Simulation summary

Formula, Space group, System, Functional, Remark, Calculated E_gap [eV], measured
2H-CuO2Sc, -, "+1.6% biaxial strain in (0001), no Poisson relaxation", HSE06, "doubtful: the step to a band edge, which was taken from another method's bands, may not hold here", 3.81, "unstrained CuO2Sc (3-layer polytype, R-3m): optical gap = 3.88 eV (powder, UV-vis absorption spectra)"
Pt3Se8Zr, P2/m, (001) in-plane biaxial strain of +1.6%, PBE+D3(BJ), -, 0.00, -
cubic LaAlO3, Pm-3m, -, HSE06, -, 4.89, LaAlO3 (amorphous): band gap = 5.6 eV
ordered NiGe0.5Si0.5, P21/m, 7.5 GPa, MS2, -, 0.00, -